First-principles data

- TeSbI (space group P3m1): HSE06+D3(BJ) calculated E$_g$ (direct) 1.255 eV
- Pb$_5$SSe$_2$Te$_2$ (space group R3m): HSE12s calculated E$_g$ (direct) 0.802 eV, harmonic mean of the directional hole effective masses 0.141 m0
- Au5BiF8 (space group C2/m): DFT (LDA) calculated E$_g$ (direct) 0.717 eV
- MgZn2F6 (space group P-31m), at 16 GPa: DD-RSH-CAM calculated E$_g$ (direct) 12.75 eV
- In$_4$S$_2$Te$_3$Se (space group P1), -2% biaxial strain in the (010) plane: hybrid DFT (HSE06) calculated E$_g$ (direct) 1.825 eV, E(ε) − E(0) 2.759 meV/atom, ⟨σ$_∥$⟩ (tension positive) -0.684 GPa
- Rb3At2IBr3Cl3 (space group Cm): hybrid DFT (HSE06) calculated E$_g$ (direct) 2.844 eV
- ScAlN$_2$ (space group P$\bar{4}$m2): vdW-DF2 calculated E$_g$ (direct) 2.997 eV
- Y4Ge2Br3Cl (space group Cm): r2SCAN0 calculated E$_g$ (direct) 1.303 eV
- ZnHgGe$_2$O$_6$ (space group R3): hybrid DFT (HSE06) calculated E$_g$ (direct) 2.458 eV
- Y$_2$AlInO$_6$ (space group Cm), -1% biaxial strain in the (100) plane: vdW-DF2 calculated E$_g$ (direct) 2.935 eV
- thortveitite-type Sc2Ge2O7 (space group C2/m): PBE0 calculated E$_g$ (direct) 7.107 eV
- trigonal Se (space group P3121), +4.5% biaxial strain in the (0001) plane, other dimensions held: HSE06+D3(BJ) calculated E$_g$ (direct) 2.048 eV; vs experiment: unstrained Se (P3221): smallest direct gap = 1.95 eV (at an unstated temperature)
- Zn$_4$Si$_3$GeN$_8$ (space group P1): PBE0 calculated E$_g$ (direct) 5.362 eV
- Ba2MgH6 (space group P-3m1): DD-PBE0 calculated E$_g$ (direct) 4.531 eV
- B1 KF: hybrid DFT (HSE06) calculated E$_g$ (direct) 8.083 eV; vs experiment: band gap = 11.0 eV (rock-salt, approximate)
- InAlAsSb (space group Pmm2), -3.6% biaxial strain in the (100) plane: r2SCAN0 calculated E$_g$ (direct) 1.799 eV
- NaO$_2$Cl (space group C2/c), +1% uniaxial strain along [001]: DFT (LDA) calculated E$_g$ (direct) 2.314 eV
- Zn$_2$TiO$_4$ (space group Pbam), on the lattice of Zn2HfO4: DFT (PBEsol) calculated E$_g$ (direct) 2.127 eV; vs experiment: unstrained Zn2TiO4 (cubic inverse spinel, Fd-3m): optical gap = 3.56 eV (direct Tauc plot, phase assigned within multiphase powder, diffuse reflectance Tauc plot)
- Cd$_3$SeTe$_2$ (space group P6$_3$mc): DFT (PBEsol) calculated E$_g$ (direct) 0.255 eV
- alpha-PtO$_2$ (space group P6$_3$mc): GW (G0W0@r2SCAN) calculated E$_g$ (direct) 3.340 eV
- B$_3$As$_2$Sb (space group I$\bar{4}$m2): SCAN calculated E$_g$ (direct) 1.079 eV
- AlB2N3 (space group P3m1): M06-2X calculated E$_g$ (direct) 8.781 eV
- B7NAs6 (space group R3): GW (G0W0@r2SCAN) calculated E$_g$ (direct) 3.272 eV
- Ga5PAs4 (space group I-4m2), +0.8% biaxial strain in the (001) plane: hybrid DFT (HSE06) calculated E$_g$ (direct) 1.414 eV, E(ε) − E(0) 1.146 meV/atom, ⟨σ$_∥$⟩ (tension positive) 1.013 GPa; vs experiment: unstrained Ga5PAs4 (alloy, F-43m): band gap = 1.62 eV (300 K)